Sr2RuGa (space group R3m) by HSE06 hybrid DFT => volume 33 Å³ per atom
Ca2AsF (space group Pmmn), on the lattice of Ca2PF by WC => calculated band gap 0.9 eV
TiIrCoGe (space group I-4m2, no. 119) by SG4 => shear modulus (Hill average) 76.69 GPa, Young's modulus (Hill average) 207.7 GPa, elastic constant C11 291.5 GPa, elastic constant C12 233.1 GPa, elastic constant C13 180.3 GPa, elastic constant C33 363.2 GPa
Be₂Zn₃S₄Se (space group I-4m2, no. 119) by r2SCAN meta-GGA => volume 18 Å³ per atom
Na2NiO2 (space group R-3m) by SevenNet-0 (machine-learned potential) (remark: without LO-TO splitting) => top optical phonon 398 cm⁻¹
Cs₅H₃F₂ (space group C2/m, no. 12), -2.4% (001) biaxial strain by r2SCAN+D4 => volume 28 Å³ per atom
CeSnO₄ (space group P4/mmm, no. 123), -3% (001) biaxial strain by rev-vdW-DF2 => volume 12 Å³ per atom
Ta₂O₅ (space group Pmmn, no. 59), -1.6% (100) biaxial strain by DD-r2SCANH => calculated band gap 4.3 eV [experiment: unstrained Ta2O5 (phase not stated): band gap 4.0 eV (approximate)]
NiLi (space group Pm-3m, no. 221) by r2SCAN meta-GGA (remark: without LO-TO splitting) => top optical phonon 447 cm⁻¹
BaMgF₄ (space group Cmc2₁, no. 36) by DFT (PBEsol) => static permittivity 12 [experiment: BaMgF4 (Cmc21): static permittivity 10 (film)]
B₅N₃PAs (space group Imm2, no. 44), pressure: 2 GPa by DFT (PBEsol) => lowest optical phonon at the zone centre (negative if imaginary) 155.2 cm⁻¹, mean lattice thermal conductivity at 300 K 95.38 W/(m K), mean lattice thermal conductivity at 300 K with a single isotope of each element 100.5 W/(m K)
VRh₂Pd (space group P4/mmm, no. 123) by DFT (PBEsol) => bulk modulus 265 GPa
RbSnInBr4Cl2 (space group C2), -0.8% biaxial strain in the (001) plane by HSE06 hybrid DFT => calculated band gap 3.1 eV
L12 Ni₃Sn, +3% (001) biaxial strain by HSE12 => calculated band gap 0.0 eV [experiment: unstrained Ni3Sn (P63/mmc): band gap 0 eV (metallic, no gap)]
Nb₂MoAu (space group P4/mmm, no. 123) by AM05 => calculated band gap 0.0 eV
ordered Ga₀.₂₅In₀.₇₅Sb₀.₇₅As₀.₂₅ (space group Pmm2, no. 25) by DFT-LDA => volume 31 Å³ per atom
ordered W₀.₈Mo₀.₂C (space group P-6m2, no. 187) by PET-OMat-S (machine-learned potential) (remark: without LO-TO splitting) => top optical phonon 739 cm⁻¹
LiNbO3-type ZnTiO₃, +3% (0001) biaxial strain by r2SCAN meta-GGA => energy relative to the unstrained cell 22.23 meV/atom, mean in-plane stress, positive in tension 11.28 GPa
Co₂SnSi₂ (space group P-3m1, no. 164) by r2SCAN meta-GGA => energy of formation 0.0 eV per atom
SrCaSe4 (space group P2/c) by r2SCAN meta-GGA => mean electron mass 0.53 electron masses
LaNiZnGe₂ (space group I-4m2, no. 119) by DFT (PBEsol) => resistivity times mean free path, ρλ (in the basal plane) 19.11 10⁻¹⁶ Ω m², resistivity times mean free path, ρλ (along c) 22.60 10⁻¹⁶ Ω m², Poisson's ratio (Hill average) 0.301, longitudinal speed of sound in a polycrystal 4.718 km/s, transverse speed of sound in a polycrystal 2.517 km/s, elastic Debye temperature 321.3 K
Ag₂Pb₂S₃ (space group C2/m, no. 12) by HSE06 hybrid DFT => lowest optical phonon at the zone centre (negative if imaginary) -60.35 cm⁻¹
PdNiF6 (space group R-3), +2.25% shear strain between [0001] and [11-20] by DFT (PBEsol) => net moment 0.2 μB per atom [experiment: unstrained PdNiF6 (LiSbF6 type, R-3): saturation moment per atom 0.177 μB (4.2 K, magnetization vs 1/H)]
Ta2NiAl3 (space group P63/mmc), at 10 GPa by r2SCAN meta-GGA => calculated band gap 0.0 eV